Simulation summary

* cubic strontium fluoride: B3LYP modulus of elasticity in shear (isotropic) 33.6 GPa, isotropic Young's modulus 86.6 GPa, isotropic Poisson ratio ν 0.287, elastic stiffness coefficient c$_{11}$ 121 GPa, elastic stiffness coefficient c$_{12}$ 41.3 GPa, elastic stiffness coefficient c$_{13}$ 41.3 GPa; vs experiment: shear modulus = 35 GPa, Young's modulus = 88 GPa (298 K), Poisson's ratio = 0.29, C11 = 123.5 GPa (fluorite, single crystal, 300 K, ultrasonic), C12 = 45 GPa (single crystal)
* α-LiAlSi$_{2}$O$_{6}$: BLYP modulus of elasticity in shear (isotropic) 66.8 GPa, isotropic Young's modulus 169 GPa, isotropic Poisson ratio ν 0.263, elastic stiffness coefficient c$_{11}$ 189 GPa, elastic stiffness coefficient c$_{12}$ 68.2 GPa, elastic stiffness coefficient c$_{13}$ 96.3 GPa; vs experiment: shear modulus = 72 GPa (spodumene, single crystal, 298 K, isotropic average), Poisson's ratio = 0.26 (spodumene, isotropic Voigt-Reuss-Hill average from single-crystal elastic constants); LiAlSi2O6 (keatite type, P41212): Young's modulus = 118 GPa (ceramic)
* hcp technetium: HSEsol modulus of elasticity in shear (isotropic) 138 GPa, isotropic Young's modulus 366 GPa, isotropic Poisson ratio ν 0.331, elastic stiffness coefficient c$_{11}$ 578 GPa, elastic stiffness coefficient c$_{12}$ 287 GPa, elastic stiffness coefficient c$_{13}$ 216 GPa; vs experiment: shear modulus = 123 GPa (hcp, polycrystal, 298 K), Young's modulus = 322 GPa (hcp, polycrystal, 298 K), Poisson's ratio = 0.316 (hcp, polycrystal, 78 K)
* C-type scandium oxide: r2SCAN0 modulus of elasticity in shear (isotropic) 93.3 GPa, isotropic Young's modulus 241 GPa, isotropic Poisson ratio ν 0.291, elastic stiffness coefficient c$_{11}$ 305 GPa, elastic stiffness coefficient c$_{12}$ 136 GPa, elastic stiffness coefficient c$_{13}$ 136 GPa; vs experiment: shear modulus = 90 GPa (cubic, 293 K), Young's modulus = 228 GPa (polycrystal, 99.8% dense, ultrasonic pulse-echo), Poisson's ratio = 0.288 (polycrystal, 99.8% dense, ultrasonic pulse-echo)